Simulation summary

Calculations on ordered Sc₀.₅In₀.₅N (Cmmm) (periodic 1/1 multilayer) with evGW@r2SCAN yield a calculated VBM–CBM gap of 2.50 eV. Experiment gives Cu3Sn (Cmcm) a band gap of 0 eV (metallic, no gap). With LDA, we obtain for Cu₃Sn (P6₃/mmc) a calculated VBM–CBM gap of 0.00 eV.